Simulation summary

Q: What does PBE0@PBE give for YLuSi2O7 (space group C2)?
A: The calculated smallest direct gap is 7.601 eV.

Q: What does GW (G₀W₀@PBE) give for CsPbBrCl2 (space group No. 123) (uniaxial [001] strain of +1.5%)?
A: The calculated smallest direct gap is 2.703 eV.
When unstrained CsPbBrCl2 (alloy, Pnma) is measured, the band gap is 2.88 eV.

Task: estimate the GGA-PBE result for bismuth titanate (space group No. 12) (under biaxial strain of +0.8% in the (001) plane).
Answer: calculated smallest direct gap 2.446 eV

Q: What does DFT-LDA give for ordered Ga0.5Al0.5N (space group No. 156)?
A: The calculated smallest direct gap is 2.890 eV.

Q: What does rev-vdW-DF2 give for WSeTe (space group P-6m2) (-0.5% biaxial strain in the (0001) plane)?
A: The calculated smallest direct gap is 0.712 eV.

Task: estimate the revPBE+D3(BJ) result for NaSeH (space group Pbcm).
Answer: calculated smallest direct gap 2.485 eV

Q: What does GW (G₀W₀@PBE) give for ordered MoSe1.5Te0.5 (space group No. 156) (under biaxial strain of -3% in the (0001) plane) (remark: doubtful)?
A: The calculated smallest direct gap is 1.139 eV.
Measurements on MoSe1.5Te0.5 (alloy, P63/mmc) find an optical gap of 1.42 eV (1 layer, photoluminescence peak).

Q: What does r²SCAN give for BaZrO2Se (space group No. 123) (pressure: 5 GPa)?
A: The calculated smallest direct gap is 2.400 eV.

Task: estimate the HSE result for Zr3GeO8 (space group No. 65).
Answer: calculated smallest direct gap 4.005 eV

Task: estimate the GW (G₀W₀@PBE) result for LaBiAl2O6 (space group No. 44).
Answer: calculated smallest direct gap 4.602 eV

Task: estimate the rVV10 result for protactinium oxytribromide (space group No. 12).
Answer: calculated smallest direct gap 1.653 eV

Task: estimate the GGA-PBE result for cesium strontium bromide (space group No. 62) (under biaxial strain of +2% in the (001) plane).
Answer: calculated smallest direct gap 4.453 eV

Task: estimate the r2SCAN+D4 result for InGa3Al4N8 (space group No. 8).
Answer: calculated smallest direct gap 2.571 eV

Q: What does HSE06@PBE give for Ca3MgF8 (space group No. 65) (biaxially strained by -3% in the (010) plane, cell otherwise fixed)?
A: The calculated smallest direct gap is 9.059 eV.

Q: What does HSE give for LiGaMo2O8 (space group No. 2) (under biaxial strain of -2.4% in the (010) plane)?
A: The calculated smallest direct gap is 4.798 eV.

Q: What does HSEsol give for a two-dimensional (2D) nanosheet of PbTiCl3I3 (in-plane strain: -1.6%, biaxial)?
A: The calculated smallest direct gap is 2.177 eV.